SrHgSe2 (space group Pnma) | a Pourbaix diagram (r²SCAN+rVV10, with tabulated energies of ions and oxides) | maximum percentage of non-O, non-H atoms lost to dissolution or gas evolution at pH 7 from −0.7 to 0.7 V: 75 % | Pilling–Bedworth ratio for the O-containing solids formed at the material's least stable point from −0.7 to 0.7 V at pH 7: 0.0 | maximum Pourbaix decomposition energy at pH 7 from −0.7 to 0.7 V: 0.70 eV/atom
AgHgGaSe3 (space group C222_1) | a Pourbaix diagram (r²SCAN, with tabulated energies of ions and oxides) | maximum percentage of non-O, non-H atoms lost to dissolution or gas evolution at pH 7 from −0.7 to 0.7 V: 50 % | Pilling–Bedworth ratio for the O-containing solids formed at the material's least stable point from −0.7 to 0.7 V at pH 7: 0.0 | maximum Pourbaix decomposition energy at pH 7 from −0.7 to 0.7 V: 0.44 eV/atom